DFT results

We ran r2SCAN+rVV10 on Th3P4-type La₃Se₄ and found that its volume is 26.5 Å^3/atom. When it is measured, the volume is 26.45 Å³/atom (diffraction).
We ran DFT-r2SCAN on Ca₃CuIrO₆ (space group C2/c, no. 15) and found that its volume is 12.3 Å^3/atom. In the lab, it shows a volume of 12.33 Å³/atom (diffraction).
We ran DFT-r2SCAN on Zn2NiO4 (space group Imma) and found that its volume is 10.1 Å^3/atom.
When ZrTeS₄ (space group C2/m, no. 12) is calculated with r2SCAN+rVV10, the volume is 23.9 Å^3/atom.
When a random substitutional alloy of ScPd₂Sn₀.₂₅Al₀.₇₅ (space group Fm3̄m, no. 225) is calculated with DFT-r2SCAN, the volume is 16.3 Å^3/atom.
When a random substitutional alloy of Cu₂Zn₀.₇₅Mn₀.₂₅SiS₄ (space group Pmn2₁, no. 31) is calculated with DFT-r2SCAN, the volume is 18.0 Å^3/atom.
When Mg₄W₂O₉ (space group C2/c, no. 15) is calculated with r2SCAN+U, the volume is 10.7 Å^3/atom.
When a random alloy of Bi1.25Cr0.75S3 (space group P1) is calculated with r2SCAN+rVV10 (remark: The cell didn't keep the structure that is given, since its atoms moved up to 1.3 Å from their sites, so its values are those of a distorted form), the volume is 23.1 Å^3/atom.
When a random substitutional alloy of In₀.₉₆₄La₀.₀₃₆P (space group F4̄3m, no. 216) is calculated with r2SCAN+rVV10, the volume is 25.8 Å^3/atom.
When Bi₂NiO₆ (space group P4₂/mnm, no. 136) is calculated with DFT-r2SCAN, the volume is 12.5 Å^3/atom.
When Sb₃TeI₄Cl₃ (space group P3m1, no. 156) is calculated with r2SCAN+rVV10, the volume is 36.9 Å^3/atom.
We ran DFT-r2SCAN on a random substitutional alloy of Ba₁.₅Sr₀.₅Nb₅O₉ (space group P4/mmm, no. 123) and found that its volume is 13.3 Å^3/atom.
When a random alloy of CaCu0.5Rh1.5Si2 (space group I4/mmm) is calculated with DFT-r2SCAN, the volume is 16.5 Å^3/atom.
When a random substitutional alloy of Ba₂VAsO₇ (space group P1̄, no. 2) is calculated with DFT-r2SCAN, the volume is 16.5 Å^3/atom.
When RbKPb2As2 (space group P3m1) is calculated with r2SCAN+rVV10, the volume is 33.5 Å^3/atom.
We ran DFT-r2SCAN on a random alloy of Fe0.5Ni0.5Si (space group P213) and found that its volume is 10.8 Å^3/atom.
We ran DFT-r2SCAN on SrHfO3 (space group Pnma) and found that its volume is 13.7 Å^3/atom.
We ran DFT-r2SCAN on a random substitutional alloy of Ti₀.₇₅Zr₂.₂₅Si (space group P4₂/n, no. 86) and found that its volume is 19.7 Å^3/atom.
When Nb₂AsS₁₀ (space group P2₁2₁2, no. 18) is calculated with r2SCAN+rVV10, the volume is 25.5 Å^3/atom.
When β-Zr₂N₂S is calculated with DFT-r2SCAN, the volume is 14.6 Å^3/atom. In the lab, it shows a volume of 14.47 Å³/atom (diffraction).
We ran r2SCAN+U on a random substitutional alloy of Ni₀.₈₇₅Mg₀.₁₂₅O (space group Fm3̄m, no. 225) and found that its volume is 9.2 Å^3/atom.
When CrAsTe₄ (space group P2/m, no. 10) is calculated with r2SCAN+rVV10, the volume is 26.9 Å^3/atom.
We ran r2SCAN+rVV10 on a random alloy of Bi1.917Cr0.083Te3 (space group R-3m) and found that its volume is 34.7 Å^3/atom.
When a random substitutional alloy of YTi₀.₈₇₅V₀.₁₂₅O₃ (space group Pnma, no. 62) is calculated with r2SCAN+U, the volume is 11.6 Å^3/atom.